{"compound": "Li2PO2N", "space_group": "Cmc21", "method": "HSE06+D3", "calculated Eg [eV]": 7.92}
{"compound": "InS", "space_group": "I4/mmm", "measured": "InS (β, orthorhombic, Pnnm): band gap = 2.07 eV (indirect)", "method": "G0W0 with spin-orbit coupling", "calculated Eg [eV]": 0.71}
{"compound": "CaCs4I6", "space_group": "R-3c, No. 167", "method": "HSE06", "calculated Eg [eV]": 4.90}
{"compound": "MgCdGe2P4", "space_group": "I-4", "method": "TASK", "calculated Eg [eV]": 2.19}
{"compound": "Cd15CrSi16N32", "space_group": "P1", "method": "HSE06", "calculated Eg [eV]": 1.94}
{"compound": "MoMg3O6", "space_group": "R3, No. 146", "method": "HSE06", "calculated Eg [eV]": 3.85}
{"compound": "GaInAu2O4", "space_group": "P-3m1, No. 164", "method": "HSE06", "calculated Eg [eV]": 0.89}
{"compound": "Ag2NiGeO4", "space_group": "P2/m", "method": "r2SCAN+U", "calculated Eg [eV]": 0.88}
{"compound": "MgSiO3", "space_group": "C2/c, No. 15", "measured": "MgSiO3 (enstatite, Pbca): band gap = 8.8 eV (300 K, normal-incidence specular reflectance)", "method": "HSE06", "calculated Eg [eV]": 6.11}
{"compound": "CuInGeSe4", "space_group": "I-4", "measured": "CuInGeSe4 (tetragonal): band gap = 1.3 eV", "method": "DD-r2SCANH with spin-orbit coupling", "calculated Eg [eV]": 1.68}
{"compound": "NaCu2NbS4", "space_group": "Ama2", "method": "r2SCAN+rVV10", "calculated Eg [eV]": 1.82}
{"compound": "In7BSe20", "space_group": "Cm", "method": "HSE06", "calculated Eg [eV]": 1.80}
{"compound": "Ni3O4", "space_group": "Cmmm, No. 65", "method": "r²SCAN", "calculated Eg [eV]": 0.65}
{"compound": "Ba4IrO6", "space_group": "R-3c", "method": "HSE06", "calculated Eg [eV]": 1.56}
{"compound": "MgCaS2", "space_group": "R-3m, No. 166", "method": "r²SCAN", "calculated Eg [eV]": 3.20}
{"compound": "Sr2PtTiO6", "space_group": "I4/m", "method": "HSE06", "calculated Eg [eV]": 2.64}
{"compound": "CuCsO2", "space_group": "Cmcm, No. 63", "method": "HSE06", "calculated Eg [eV]": 3.07}
{"compound": "ZnAg2SiSe4", "space_group": "Pc, No. 7", "method": "HSE06", "calculated Eg [eV]": 2.12}
{"compound": "schafarzikite-type MnSb2O4", "measured": "band gap = 2.65 eV (optical band gap)", "method": "r²SCAN", "calculated Eg [eV]": 1.30}
{"compound": "LiMnC2O6", "space_group": "P-1, No. 2", "method": "HSE06", "calculated Eg [eV]": 3.04}
{"compound": "Ba8HfW16O72Te7", "space_group": "Cm, No. 8", "method": "r²SCAN", "calculated Eg [eV]": 3.22}
{"compound": "wurtz-stannite CdAg2GeS4", "measured": "CdAg2GeS4 (orthorhombic, Pna2_1, Pna21): band gap = 2.32 eV", "method": "DD-RSH-CAM with spin-orbit coupling", "calculated Eg [eV]": 2.27}
{"compound": "ordered Hg0.5Cd0.5O", "space_group": "C2/m, No. 12", "method": "r2SCANh", "calculated Eg [eV]": 1.78}
{"compound": "SrO2", "space_group": "I4/mmm, No. 139", "method": "HSE06", "calculated Eg [eV]": 4.70}
{"compound": "LuSc(BO3)2", "space_group": "R-3", "method": "r²SCAN", "calculated Eg [eV]": 5.03}
{"compound": "SnZn3Cd4Mg8S16", "space_group": "I-4m2, No. 119", "method": "evGW0", "calculated Eg [eV]": 2.28}
{"compound": "IrScO4", "space_group": "P2_1/c, No. 14", "method": "HSE06", "calculated Eg [eV]": 1.20}
{"compound": "rutile HfO2", "space_group": "P4_2/mnm, No. 136", "measured": "HfO2 (phase not stated): band gap = 5.65 eV (indirect)", "method": "HSE06", "calculated Eg [eV]": 5.66}
{"compound": "CuLa2S4", "space_group": "P2_1/c, No. 14", "method": "DD-RSH-CAM with spin-orbit coupling", "calculated Eg [eV]": 2.77}
{"compound": "MgGa2SnN4", "space_group": "Pc", "method": "HSE06", "calculated Eg [eV]": 2.58}
{"compound": "Ti7MoS24", "space_group": "Cm", "method": "HSE06", "calculated Eg [eV]": 0.88}
{"compound": "Bi2Se2S", "space_group": "Pnma", "method": "G0W0 with spin-orbit coupling", "calculated Eg [eV]": 0.99}